| crystal | symmetry | system | measured | functional | mean atomic volume [Å³ per atom] |
|---|---|---|---|---|---|
| Bi2GeSb2Te7 | P-3m1 | biaxially strained by +0.5% in the (0001) plane | - | rev-vdW-DF2 | 32.6 |
| GeN2Zn | P3m1 | - | GeN2Zn (Pna21): volume = 11.40 Å³/atom (diffraction) | DFT-PBEsol | 11.5 |
| defect chalcopyrite Al2Se4Zn | - | -3% [001] uniaxial strain | unstrained Al2Se4Zn (I-4): volume = 23.58 Å³/atom (diffraction) | DFT (LDA) | 22.7 |
| indium telluride In6Te7 | P21/m | pressure: 4 GPa | - | DFT-PBEsol | 27.5 |